Calculated properties

Ga5P3Se3 (Pmm2)
functional: HSE
theoretical bandgap: 1.61 eV

HfTi5O12 (Cmmm)
functional: HSE
theoretical bandgap: 3.53 eV

CsNiSn4 (I4/mcm)
functional: a learned potential, on a structure that the potential relaxed and DFT didn't
equilibrium volume V_0 from ML force field relaxation only (no DFT relaxation): 29.84 Å³ per atom
energy of formation ΔE_f from a machine-learned interatomic potential at the geometry optimized with that potential rather than DFT: -0.190 eV atom⁻¹
MLIP energy above competing phases (MLIP-relaxed structure, no DFT relaxation): 74 meV/atom

AuAsTe (C2/c), temperature: 300
functional: Boltzmann equation in r²SCAN+rVV10
average lattice thermal conductivity at 300 K from the Boltzmann transport equation with r2SCAN: 3.68 W/mK
κ_lat along the lowest-conductivity axis (T = 300 K, BTE, r²SCAN): 1.88 W/mK
lattice thermal conductivity anisotropy ratio κ_max/κ_min at 300 K (BTE, r2SCAN): 2.61
mean relative spectral width of the phonon modes at 300 K from Boltzmann transport theory at the r²SCAN level: 0.85 %
r2SCAN BTE coherent share of κ_lat at 300 K: 1.60 %

ZrI2 (P63/mmc)
functional: HSE06+D3
heat of formation: -1.05 eV atom⁻¹
measured: ZrI2 (phase not stated): formation enthalpy -259.41 kJ/mol (298 K)

LiHoMgWN4 (I-4)
functional: r²SCAN
remark: 4f moments left out
net spin moment: 0.00 μB per atom

Mn2Fe3Pd3 (P-4m2)
functional: r²SCAN
net spin moment: 2.30 μB per atom

VFeCoBe (F-43m), temperature: 300
functional: HSE
component of the lattice thermal conductivity tensor along c at 300 K (DFT-HSE06, BTE): 83.17 W/mK

BaInO3 (Pm-3m)
functional: r²SCAN
modulus of elasticity in shear: 46 GPa
Young's modulus of elasticity: 122 GPa

LaGaGeO5 (C2/c)
functional: HSE
theoretical bandgap: 5.11 eV

BiAs3O6 (P4332)
functional: HSE
net spin moment: 0.00 μB per atom

Pb6TiO8 (P21)
functional: r²SCAN with the gap of HSE06, with independent particles
Im(ñ) of the film at 248 nm: 1.76
248 nm refractive index (RI) of the film: 2.70

B6TeO12(2 1 1) surface (Pnnm)
functional: r²SCAN
surface energy γ: 0.53 J/m2

GaAlO3 (I-4m2)
functional: r²SCAN
modulus of elasticity in shear: 65 GPa
Young's modulus of elasticity: 177 GPa

MgAl2SiP4 (Pmn21), temperature: 300, grain: 20
functional: Boltzmann equation in the hybrid HSE06
orientationally averaged κ_ph at T = 300 K from the BTE with HSE06 force constants: 34.77 W/mK
lowest directional lattice thermal conductivity at 300 K from the Boltzmann transport equation with HSE06: 34.61 W/mK
lattice thermal conductivity anisotropy ratio κ_max/κ_min at 300 K (BTE, HSE06): 1.01
average phonon linewidth-to-frequency ratio at 300 K from the Boltzmann transport equation with HSE06: 0.46 %
wave-like tunneling fraction of κ_L at 300 K from the Boltzmann transport equation with HSE06: 0.50 %
average lattice thermal conductivity at 300 K for a grain size of 20 nm (HSE06): 6 W/mK

Tm4S3 (R-3m)
functional: GGA-PBEsol
average volume per atom: 21.0 Å³ per atom

BaAg6Al2 (C2/m)
functional: r²SCAN
average volume per atom: 21.6 Å³ per atom

AgSbTe3 (R-3m)
functional: r²SCAN+rVV10
heat of formation: -0.02 eV atom⁻¹

ordered Ga0.5Al0.5Ge0.5Si0.5As (P63mc)
functional: HSE06 with spin-orbit coupling where it matters, over all directions
effective mass of electrons: 0.34 m0

Rb2Mn3S4 (Ibam), temperature: 300
functional: Boltzmann equation in the hybrid HSE06
remark: without scattering by spins
orientationally averaged κ_ph at T = 300 K from the BTE with HSE06 force constants: 1.13 W/mK
lowest directional lattice thermal conductivity at 300 K from the Boltzmann transport equation with HSE06: 0.67 W/mK
lattice thermal conductivity anisotropy ratio κ_max/κ_min at 300 K (BTE, HSE06): 2.33

Mg3Si2Te6 (R-3)
functional: r²SCAN+rVV10
K_0: 35 GPa

Mg3B4O (R-3m)
functional: GGA-PBEsol
resistivity of a square wire of width 8 nm at 300 K: 20.3 μΩ cm

Tl4CdTe3 (I4/mcm)
functional: r²SCANh
average volume per atom: 31.4 Å³ per atom

CrTaO4 (P2/m)
functional: r²SCAN+U
theoretical bandgap: 1.80 eV
measured: CrTaO4 (alloy, P42/mnm): band gap 2.82 eV (UV-vis diffuse reflectance)

Lu5Zr2TiN8 (C2/m)
functional: r²SCAN
mass per unit volume: 10.21 g cm⁻³
E_hull (compound itself excluded from the hull): 41 meV/atom
energy of cohesion: 6.75 eV atom⁻¹
electronic density of states at the Fermi level N(E_F): 0.25 per eV per atom

LiGa2AlTe3 (P2/c)
functional: r²SCAN+rVV10
heat of formation: -0.56 eV atom⁻¹

Bi2GaAsTe6 (R3)
functional: HSE
theoretical direct gap E_g^dir: 0.89 eV

Sc2MoO6 (P2/c)
functional: r²SCAN+U
net spin moment: 0.00 μB per atom

Co3BeSi4 (P4/mmm)
functional: GGA-PBEsol
heat of formation: -0.50 eV atom⁻¹

HfZrCu2 (P1), (100) surface
functional: r²SCAN
surface energy γ: 1.80 J/m2

Li3UF6 (P4/nmm)
functional: r²SCAN+U
max. atomic moment: 2.44 Bohr magnetons
magnetization: 0.00 T
energy change from FM to the most stable non-FM ordering: -1 meV per magnetic atom

FeAu2AlO4 (C2/m)
functional: r²SCAN+U
max. atomic moment: 3.97 Bohr magnetons
magnetization: 0.00 T
energy change from FM to the most stable non-FM ordering: -16 meV per magnetic atom